{"formula": "La-Y-Re-Ru compound LaYReRu₃", "sg": "P3̄m1", "case": "(0001) slab, a different cut", "xc": "DFT-PBE", "surface energy σ [J m⁻²]": 1.6}
{"formula": "rubidium lead chloride (RbPb₂Cl₅)", "sg": "I4/mcm", "xc": "DFT-HSE06", "calculated lowest direct bandgap [eV]": 4.85, "measured": "RbPb2Cl5 (monoclinic, P21/c): band gap = 4.83 eV"}
{"formula": "nickel gallium silicide (NiGaSi)", "sg": "F4̄3m", "xc": "DFT-r2SCAN", "modulus of elasticity in shear [GPa]": 52, "Young's modulus [GPa]": 139}
{"formula": "delafossite CuRhO₂", "xc": "DFT-r2SCAN", "atomic volume [Å^3/atom]": 12, "measured": "volume = 11.71 Å³/atom (diffraction)"}
{"formula": "TlNO₂", "sg": "Amm2", "xc": "r2SCAN+rVV10", "formation energy per atom [eV atom⁻¹]": -0.5, "measured": "TlNO2 (cubic, Pm-3m): formation enthalpy = -0.368 eV/atom (298 K)"}
{"formula": "Si5Ge3 on SiGe3 at −2% strain", "xc": "LDA", "remark": "positive if it keeps its carrier in the second material", "valence band edge offset [eV]": 0.313, "conduction band offset (CBO) [eV]": -0.0451}
{"formula": "zirconium sulfide (ZrS)", "sg": "P4/nmm", "xc": "DFT-r2SCAN", "atomic volume [Å^3/atom]": 18, "measured": "volume = 19.88 Å³/atom (diffraction)"}
{"formula": "potassium radium arsenide (KRaAs)", "sg": "F4̄3m", "xc": "r2SCAN+rVV10", "atomic volume [Å^3/atom]": 41}